CaZnOS (calcium zinc oxysulfide) [P6₃mc], +1.5% uniaxial strain along [11-20], other dimensions held by r2SCAN+D3(BJ) (remark: without LO-TO splitting) -> highest phonon wavenumber at q = 0 (without LO–TO splitting) 621 cm-1
TaGe₂ (tantalum digermanide) [I4/mcm] by vdW-DF3-opt2 -> mean atomic volume 17.9 Å^3/atom; vs experiment: TaGe2 (P6222): volume 15.79 Å³/atom (diffraction)
Au₃SbSe₄ [I4̄2m] by r2SCAN meta-GGA (remark: without LO-TO splitting) -> highest phonon wavenumber at q = 0 (without LO–TO splitting) 182 cm-1
LaAg2Al2 [I4/mmm] by SevenNet-l3i5 (machine-learned potential) (remark: without LO-TO splitting) -> highest phonon wavenumber at q = 0 (without LO–TO splitting) 304 cm-1